DFT results

- Pt2CuZn in R-3m, neutral Cu vacancy, 36-atom cell, from the pure elements: HSE06 hybrid DFT (remark: doubtful: it includes the strain energy of another functional's geometry) energy of formation 1.01 eV
- CsNa2Bi in Fm-3m: r2SCAN meta-GGA formation energy from the elements -0.47 eV atom⁻¹
- Ga2NiBa in Cmcm, No. 63, nickel-site silver, on 1 of 8 sublattice sites: HSE06 hybrid DFT density of states within about 0.4 eV of the Fermi energy 0.428 states/eV per atom
- skutterudite RhP3, phosphorus-site antimony, on 1 of 24 sublattice sites: HSE06 hybrid DFT density of states within about 0.4 eV of the Fermi energy 0.088 states/eV per atom
- CuBaSe2, (001) thin film, slab thickness of about 9 Å, indexed in the ordered cell, Se atoms nearest the surface replaced with S: rev-vdW-DF2 density of states within about 0.2 eV of the Fermi energy 0.259 states/eV per atom
- 6R-TaSe2, selenium-site iodine (site 3 of 4), on 1 of 16 sublattice sites: rev-vdW-DF2 (remark: doubtful: it includes the strain energy of another functional's geometry) substitution energy 0.08 eV
- Rh5Ge2Si in Pbam, No. 55, (100) face, film thickness 5.4 Å: DFT (PBEsol) work function Φ 4.63 eV
- Sr3Ag2 in R-3: r2SCAN meta-GGA a-axis length 10.01 Å, c 18.58 Å [measured: a = 9.962, c = 18.61 Å (diffraction)]
- Al4AuPt in P4/mmm, No. 123: HSE06 hybrid DFT density of states within about 0.4 eV of the Fermi energy 0.303 states/eV per atom
- CsAu2P in Cmcm: TPSS calculated bandgap 1.10 eV
- B1 PuSe: PBEsol+SOC density of states within about 0.4 eV of the Fermi energy 2.448 states/eV per atom, max. atomic spin moment ms 4.874 Bohr magnetons, largest absolute orbital contribution to an atom's magnetic moment 2.166 Bohr magnetons
- SnGe5Si2 in P3m1: DFT (PBEsol) density of states within about 0.4 eV of the Fermi energy 0.139 states/eV per atom
- In2B2As3Sb in Cm, No. 8, (010) face, film thickness 7.4 Å: r2SCAN meta-GGA average nearest-neighbor distance 2.234 Å, slab thickness between the outermost nuclei 6.527 Å, shortest interatomic distance 2.015 Å
- Hf2V3Co in R-3m, neutral B interstitial, 24-atom cell: DFT (PBEsol) density of states within about 0.4 eV of the Fermi energy 0.997 states/eV per atom
- Hf3La2O9 in I23, No. 197, hafnium-site scandium, on 1 of 6 sublattice sites: r2SCAN+D3(BJ)-ATM calculated width of the largest electronic gap close to EF 3.049 eV, calculated E_LUMO − E_HOMO 0.000 eV
- ZrPd5Ga in P4/mmm, neutral Zr vacancy, 28-atom cell: r2SCAN meta-GGA density of states within about 0.4 eV of the Fermi energy 0.455 states/eV per atom
- Co2NiB in I-4, (110) surface, 11.8 Å film: HSE06 hybrid DFT (remark: doubtful: the cells may differ in a second way, such as a distortion that only some of them made, so their differences needn't come from the stated change) density of states within about 0.2 eV of the Fermi energy 0.145 states/eV per atom, spin polarization near the Fermi level 68.26 %
- ordered Ga0.5Al0.5Sb in Pmm2, No. 25, neutral aluminum-site vacancy (site 1 of 3), 24-atom cell, μi = μi(pure element): DFT-LDA (remark: doubtful: it includes the strain energy of another functional's geometry) energy of formation 2.61 eV
- Ni4MgAs2 in P4_2/mnm, No. 136: SevenNet-l3i5 (machine-learned potential) V/N 13.6 Å³/atom
- Al2CuPt2 in P4/mbm, No. 127, neutral copper-site vacancy, 30-atom cell, μi = μi(pure element): r2SCAN+rVV10 energy of formation 0.40 eV
- ScGeNbO6 in P4_2nm, No. 102, germanium-site iron, doped with 25% iron: DFT (PBEsol) total spin moment ms of the cell 2 Bohr magnetons, max. atomic spin moment ms 1.602 Bohr magnetons
- La2PTe in R3m, No. 160, neutral phosphorus-site vacancy, 28-atom host supercell: r2SCAN meta-GGA density of states within about 0.4 eV of the Fermi energy 0.556 states/eV per atom
- Y2N in R-3m: MACE-MPA-0 (machine-learned potential) V/N 20.9 Å³/atom
- Co7Rh3 in Cm, No. 8, rhodium-site silver (next to 10 Co and 2 Rh), on 1 of 9 sublattice sites: r2SCAN+rVV10 density of states within about 0.4 eV of the Fermi energy 0.822 states/eV per atom, spin polarization near the Fermi level -58.78 %, total spin moment ms of the cell 45.32 Bohr magnetons, max. atomic spin moment ms 2.054 Bohr magnetons
- Nb4Mo3Rh in Pmmm, W substituting for Mo (14-fold site), 1 in 12: r2SCAN meta-GGA density of states within about 0.4 eV of the Fermi energy 0.632 states/eV per atom
- honeycomb IrLi2O3: DFT (PBEsol) elastic Debye temperature θD 444.3 K
- VNb4C2N3 in P3m1, No. 156, neutral carbon-site vacancy (next to 3 Nb and 3 V), 40-atom cell, μi = μi(pure element): DFT (PBEsol) energy of formation 1.55 eV
- Ag3CuPd10Mo2 in Amm2, No. 38: r2SCAN meta-GGA density of states within about 0.4 eV of the Fermi energy 0.703 states/eV per atom, mixing energy relative to MoPd5Ag2 and MoPd5Cu2 in the I4/mmm structure 14.15 meV/atom
- HgIn4SeTe2 in P2/m, No. 10, mercury-site gallium, on 1 of 4 sublattice sites: r2SCAN+SOC substitution energy 0.27 eV
- GaNiTi in P-62m, No. 189, (10-10) face, film thickness 5.8 Å: DFT (PBEsol) work function Φ 4.31 eV
- MnCs3I5 in I4/mcm, No. 140, cesium-site sodium (10-fold site), on 1 of 12 sublattice sites: r2SCAN meta-GGA a-axis length 10.38 Å, c 16.32 Å, ⟨d⟩ from the doped site to its 10 NNs 4.134 Å, lattice volume change on a per-atom basis 0.042 %
- Tl3Yb, (111) thin film, ≈8-Å-thick layer: DFT (PBEsol) a-axis length 6.654 Å, average nearest-neighbor distance 3.298 Å, height difference Δz between the highest and lowest atoms 5.630 Å